alpha-Ca | r2SCAN | average volume per atom 43.1 Å³ per atom; vs measured: volume 43.63 Å³/atom (299 K, diffraction)
Ga3BP4 in P-43m, No. 215 | PET-OMAD-S (machine-learned potential) | K0 96 GPa
AlGaO3 in R3m, No. 160, under biaxial strain of -1% in the (0001) plane | LDA (remark: doubtful: it relaxed to a cell whose proportions differ from the given one's by over 8%) | average volume per atom 9.5 Å³ per atom
MoVC2 in P-3m1 | r2SCAN | phonon-limited basal-plane resistivity at 300 K 46.17 uOhm cm | c-axis electron-phonon resistivity at 300 K 44.66 uOhm cm | electron-phonon coupling strength λ 1.032 | 300 K electron mean free path 1.824 nm
ZnMgSe2 in P3m1, No. 156 | GW (G₀W₀@PBE) | calculated bandgap 2.82 eV
Nb2VHfN4 in P-6m2, No. 187 | PBEsol | mass density 9.616 g/cm3 | mean nearest-neighbour distance 2.154 Å | cell parameter a 2.953 Å | c 10.78 Å | ⟨d⟩ from the V site to its 6 NNs 2.111 Å
B2NP in P-4m2 | PBEsol | average volume per atom 8.6 Å³ per atom
InScN2 in P3m1, No. 156 | PBEsol (remark: without LO-TO splitting) | ω_max(Γ) 562 cm^-1